First-principles data

crystal	space group	system	method	theoretical E_g^dir [eV]	expt.
(001)-oriented Ruddlesden-Popper Ba2O4Pb surface	-	6.6 Å thin film	HSE06@PBE	3.274	-
(001)-oriented rock salt BrRb surface	Fm-3m, cubic	10.2 Å thin film	SCAN	4.979	bulk BrRb (rocksalt, Fm-3m): band gap 7.4 eV
(100)-oriented MgO3Si surface	C2/m, monoclinic	6.3 Å thin film	HSE06@PBE	6.720	bulk MgO3Si (enstatite, Pbca): band gap 8.8 eV (300 K, normal-incidence specular reflectance)
Sb2Se2Te	R3m, rhombohedral	two-dimensional structure, 2-layer slab	HSE06	0.637	-
PtSSe3Sn	C2/m, monoclinic	-	PBE	0.796	-
rhombohedral In2S4Zn	-	-	PBE+D3(BJ)	0.304	band gap 2.99 eV (single crystal, 91 K, optical absorption)
MoSeTe	R3m, rhombohedral	-	HSE06@PBE	1.851	-
I2NbO	C2, monoclinic	two-dimensional structure, thickness 1 layer	r²SCAN+rVV10	1.195	-
HfNa2O4Zn	C2/m, monoclinic	-	PBEsol	3.236	-
Bi2Te3	R-3m, rhombohedral	-	HSE06	0.552	smallest direct gap 0.18 eV
BaHfLa2O6	-	film, in (001) orientation,, roughly 9 angstroms thick, using the ordered phase's crystallographic axes, outermost lanthanum atoms replaced by scandium	PBEsol	3.691	-
CaF2	Fm-3m, cubic	-	HSE06@PBE	9.746	smallest direct gap 12.1 eV (far-UV reflectance)
beta-Si3N4	P63/m	-	HSE06@PBE	6.038	Si3N4 (γ, spinel, Fd-3m): band gap 5.05 eV (direct)
PbSb2Te4	R-3m, rhombohedral	two-dimensional structure, thickness 1 layer	HSE06	1.318	-
(110)-oriented chalcopyrite CuInSe2 surface	I-42d, tetragonal	6.1 Å thin film	PBE	1.011	bulk CuInSe2 (chalcopyrite, I-42d): band gap 0.98 eV
(11-20)-oriented CuPt-ordered AlAs2Ga surface	-	8.1 Å thin film	HSEsol	2.071	-
(001)-oriented AlO4Ta surface	C2/m, monoclinic	12.4 Å thin film	r2SCAN	4.427	-
Mo2S6W	Cm, monoclinic	-	HSE06	1.471	-
S2Se4Sn3	C2/m, monoclinic	two-dimensional structure, thickness 1 layer	PBE	1.331	-
thortveitite-type Ge2In2O7	-	-	HSE06	3.469	band gap 4.43 eV
AlClO	Pmmn, orthorhombic	two-dimensional structure, 2-layer slab	HSE06@PBE	7.623	-
(100)-oriented AuBr3Cs perovskite surface	I4/mmm, tetragonal	7.9 Å thin film	PBE	1.436	bulk AuBr3Cs (distorted perovskite, I4/mmm): optical gap 1.6 eV (optical reflectivity)
GaInN3Sc	P3m1, trigonal	-	LDA	1.803	-
(11-20)-oriented F4NaY surface	R-3m, rhombohedral	5.7 Å thin film	WC	6.185	-
In3SSe2	Cm, monoclinic	two-dimensional structure, thickness 1 layer	PBE0@PBE	3.150	-
Mg5CdO6	C2/m	-	r2SCAN	3.711	-
Al2GaNP2	Imm2, orthorhombic	-	AM05	0.789	-
O2PbSn	P4/nmm, tetragonal	-	LDA	1.579	-
(100)-oriented Cd2SSe surface	Pmn21, orthorhombic	6.3 Å thin film	LDA	1.786	-
alpha-GeS	-	two-dimensional structure, 4-layer slab	HSE06@PBE	1.950	bulk GeS (Pnma): smallest direct gap 1.7 eV (single crystal, 20 K, photoreflectance)
(11-20)-oriented AgAsSr surface	P63/mmc, hexagonal	8.9 Å thin film	PBE+D3(BJ)	0.284	-
SnSiO4	I41/amd	(110) surface, 7.0 Å film	revPBE+D3(BJ)	1.627	-